According to r2SCAN+U, SrMnGeO₅ [P-3m1] has a mean atomic volume of 14 Å³/atom.
At the DFT (r2SCAN) level, the (100) facet of Fe₃Al [Pm-3n] shows a surface energy γ of 2.2 J/m2.
According to DFT (r2SCAN), AlPO4 [Cmcm] has a density ρ of 3.49 g/cm³, an energy above the convex hull of competing phases of 55 meV atom⁻¹ and an E_coh per atom of 5.86 eV per atom. Measurements on AlPO4 (trigonal, P3121) find a density of 2.566 g/cm³ (293 K).
According to r2SCAN+U, Cu₂Mg₃O₅ [C2/m] has a site magnetic moment (max.) of 0.65 μ_B and a ferromagnetic stabilization energy relative to the lowest competing magnetic order of -67 meV per magnetic atom.
According to DFT (r2SCAN), CrNi2Ga2 [P-3m1] has a site magnetic moment (max.) of 3.05 μ_B, a magnetization of 0.00 T, a magnitude of the spin polarization at the Fermi level of 0.00 % and a ferromagnetic stabilization energy relative to the lowest competing magnetic order of -32 meV per magnetic atom.
At the DFT (r2SCAN) level, ThTi₆N₂ [P2₁2₁2] shows a site magnetic moment (max.) of 0.52 μ_B, a magnetization of 0.00 T, a magnitude of the spin polarization at the Fermi level of 0.00 % and a ferromagnetic stabilization energy relative to the lowest competing magnetic order of -5 meV per magnetic atom.
At the DFT (r2SCAN) level, TiSi₂N₄ [Pnma] shows a mean atomic volume of 10 Å³/atom.
According to r2SCAN+rVV10, TeF₄ [P2₁2₁2₁] has a bulk modulus of 20 GPa.
According to DFT (r2SCAN), AlGe₄ [Pmma] has a density ρ of 4.88 g/cm³, an energy above the convex hull of competing phases of 34 meV atom⁻¹, an E_coh per atom of 3.79 eV per atom and a Fermi-level density of states of 0.11 per eV per atom.
At the DFT (r2SCAN) level, the (012) facet of YCoAl₄ [Pmma] (no spin) shows an electron work function of 4.3 eV.
At the DFT (r2SCAN) level, BeWN₂ [R3m] shows a ΔHf of -0.9 eV per atom.
According to DFT (r2SCAN), LaFeSiH [P4/nmm] has a site magnetic moment (max.) of 2.49 μ_B, a magnetization of 0.00 T, a magnitude of the spin polarization at the Fermi level of 0.00 % and a ferromagnetic stabilization energy relative to the lowest competing magnetic order of -78 meV per magnetic atom.
At the r2SCAN+DMFT at 600 K with a fixed double counting level, Mg₂MnH₆ [Fm-3m] (double counting: fixed, bands: r2scan, kelvin: 600) shows a proportion of states on the magnetic ions at the poorer edge of the DMFT band gap, defined as 0 if the gap is absent or set by a broad band of 0.00 %.
At the r2SCAN+rVV10 level, AuIn₂Bi [P-3m1] shows a density ρ of 10.11 g/cm³, an energy above the convex hull of competing phases of 42 meV atom⁻¹, an E_coh per atom of 3.09 eV per atom and a Fermi-level density of states of 0.36 per eV per atom.
According to DFT (r2SCAN), Sr₃Ge₂O₇ [I4/mmm] has a mean atomic volume of 12 Å³/atom.
According to r2SCAN+rVV10, Sb₂Te₃ [Pnma] has a bulk modulus of 24 GPa. When Sb2Te3 (R-3m) is measured, the bulk modulus is 40 GPa (equation of state with B' = 4.0).
According to DFT (r2SCAN), Tl₃PbNi₄O₁₄ [R-3m] has a site magnetic moment (max.) of 1.79 μ_B, a magnetization of 0.14 T and a ferromagnetic stabilization energy relative to the lowest competing magnetic order of 6 meV per magnetic atom.
According to DFT (r2SCAN), the (001) surface of CsFeMoO5 [P21] has a surface energy γ of 0.1 J/m2.
At the r2SCAN+U+rVV10 level, CuFeGaRhO₅ [Cmc2₁] shows a theoretical direct band gap of 0.82 eV.
At the hybrid DFT (HSE06) level, LiVWO₆ [P-1] shows a theoretical direct band gap of 4.46 eV.
According to DFT (r2SCAN), Hf2Nb2Mn6GaAl [P3m1] has a modulus of elasticity in shear of 92 GPa and a Young's modulus of 209 GPa.
According to HSE06+D3, ScSbS3 [P21/m] has a theoretical direct band gap of 1.53 eV, a theoretical Eg^SOC of 1.14 eV, a density ρ of 3.96 g/cm³ and an energy above the convex hull of competing phases of 50 meV atom⁻¹.
At the r2SCAN+U level, CuMgCoO₃ [P4/nmm] shows a density ρ of 5.70 g/cm³, an energy above the convex hull of competing phases of 78 meV atom⁻¹ and a Fermi-level density of states of 0.14 per eV per atom.
At the hybrid DFT (HSE06) level, YScAl₂O₆ [Pmn2₁] shows a theoretical energy band gap of 6.7 eV.
According to MS2, Y₃Cu₄ [Immm] has a magnetization M of 0.0 μ_B/atom.
At the r2SCAN+rVV10 level, SnMoSe₅ [P1] shows a ΔHf of -0.5 eV per atom.
At the DFT (r2SCAN) level, Zn₂HfO₄ [Pc] shows a ΔHf of -2.5 eV per atom.
At the DFT (r2SCAN) level, Fe₁₂Pd₄N₃ [Pmm2] shows a site magnetic moment (max.) of 3.20 μ_B, a magnetization of 1.85 T, a magnitude of the spin polarization at the Fermi level of 62 % and a ferromagnetic stabilization energy relative to the lowest competing magnetic order of 21 meV per magnetic atom.
According to r2SCAN+rVV10, WFeBi₂ [Cm] has a mean atomic volume of 25 Å³/atom.
At the DFT (r2SCAN) level, MgMnGe [P4/nmm] shows a site magnetic moment (max.) of 3.58 μ_B, a magnetization of 0.00 T, a magnitude of the spin polarization at the Fermi level of 0.00 % and a ferromagnetic stabilization energy relative to the lowest competing magnetic order of -150 meV per magnetic atom. In experiments on MgMnGe (P4/nmm), the ordered moment is 3.3 μB (for Mn, give or take 0.1, if the moments lie in the basal plane, at 2 K, by neutron diffraction).
According to r2SCAN+rVV10, Mg₂NiP₂ [C2/m] has a density ρ of 3.42 g/cm³, an energy above the convex hull of competing phases of 67 meV atom⁻¹, an E_coh per atom of 3.78 eV per atom and a Fermi-level density of states of 0.22 per eV per atom.
At the r2SCAN+rVV10 level, B₆As [Pmna] shows a mean atomic volume of 9 Å³/atom.